Computed values

Within DFT-PBEsol, Cd$_3$SbBr$_3$ (space group Pm$\bar{3}$m, no. 221) ((111)-plane biaxial strain: -2.4%) is found to have a volume of 27.0 Å^3/atom.
ScPd$_6$Si$_2$ (space group P$\bar{6}$2m, no. 189) was studied in r2SCAN+rVV10, where its volume equals 14.7 Å^3/atom.
Within DFT (r2SCAN), alpha-CW2 (space group P-3m1) is found to have a volume of 12.5 Å^3/atom.
Zn2SnPbAs2Sb2 (space group Ama2) was studied in PET-OMAD-S (machine-learned potential), where its volume equals 28.5 Å^3/atom.
As measured, CaMgC2O6 (R-3) has a volume of 10.67 Å³/atom (diffraction). dolomite CaMgC$_2$O$_6$ was studied in PET-OMAD-S (machine-learned potential), where its volume equals 10.6 Å^3/atom.
VCrFe4Pt18 (space group I4/mmm) was studied in DFT-PBEsol (remark: not the ground state), where its volume equals 14.4 Å^3/atom.
CoPtNi$_2$Al$_4$ (space group I4mm, no. 107) was studied in hybrid DFT (HSE06), where its volume equals 12.3 Å^3/atom.
Measurements on unstrained C6Al2Cl10N2S4 (P-1) find a volume of 22.63 Å³/atom (293 K, diffraction). Within rVV10, C$_6$Al$_2$Cl$_{10}$N$_2$S$_4$ (space group P$\bar{1}$, no. 2) (uniaxially strained by +1% along [001]) is found to have a volume of 21.6 Å^3/atom.
Within HISS, IrCo$_2$CuAl$_4$ (space group R$\bar{3}$m, no. 166) (remark: doubtful: the cells may be in different spin or electronic states, so their differences needn't come from the stated change) is found to have a volume of 12.1 Å^3/atom.
Sc$_2$W (space group I4/mmm, no. 139) was studied in PET-MAD-S 1.6 (machine-learned potential), where its volume equals 20.7 Å^3/atom.
PtIn$_2$SnO$_6$ (space group R3, no. 146) was studied in DFT-PBEsol, where its volume equals 12.8 Å^3/atom.
KLuO$_2$ (space group P6$_3$/mmc, no. 194) (at 5 GPa) was studied in DFT (r2SCAN), where its volume equals 14.6 Å^3/atom.
Within SevenNet-l3i5 (machine-learned potential), FeTl$_{12}$ (space group Im$\bar{3}$, no. 204) is found to have a volume of 30.6 Å^3/atom.
Within DFT-PBEsol, ScMn$_2$Zn$_4$ (space group I4/mmm, no. 139) (remark: not the ground state; doubtful: two programs disagree under PBEsol) is found to have a volume of 14.2 Å^3/atom.
Within PET-OMat-S+D3(BJ) (machine-learned potential), Ga$_2$Te$_5$ (space group I4/m, no. 87) (uniaxially strained by +2% along [100]) is found to have a volume of 30.7 Å^3/atom.
Within optPBE-vdW, PtNb$_2$Te$_6$ (space group C2/m, no. 12) (at 2 GPa) is found to have a volume of 26.8 Å^3/atom.